crystal & symmetry & theory & remark & result & experiment \\
\hline
GaAl5As4Sb2 & P3m1 & PBEsol & - & C$_{44}$ 27.07 GPa; VRH Poisson's ratio 0.279; empirically estimated Vickers hardness 4.971 GPa; polycrystalline longitudinal sound velocity 5.085 km s⁻¹; transverse elastic wave velocity in the polycrystal 2.817 km s⁻¹; θ$_D$ from elastic constants 319.8 K & - \\
CoCeGeH & P4/nmm, No. 129 & r2SCAN & - & lattice parameter a 3.970 angstrom; cell length c 7.426 angstrom; density 7.739 g/cm3; mean NN distance 2.364 angstrom; min. Co–1NN distance 2.348 angstrom; maximum first-shell Co–neighbour separation r$_{max}$ 2.348 angstrom & a = 4.04, c = 7.735 Å \\
Ba2AsBr & R-3m, rhombohedral & AM05 & doubtful: it includes the strain energy of another functional's geometry & E$_f$ -1.61 eV per atom & - \\
Cd$_2$CaAsSb & P3m1, No. 156 & optPBE-vdW & - & mean atomic volume 27.4 Å³/atom & - \\
In3AlSb3P & P3m1 & r2SCAN+D3(BJ) & - & density of states N(E) averaged over approximately E$_F$ ± 0.2 eV 0.033 states/eV per atom & - \\
RbBrCl2 & R-3m & HSE06 & - & CBM effective mass 0.96 mₑ & - \\
TaSnSe2 & P63/mmc & r2SCAN & - & bulk elastic modulus 68 GPa & - \\
GeH$_3$BrClF & Pnma, No. 62 & rVV10 & - & E$_f$ -0.46 eV per atom & - \\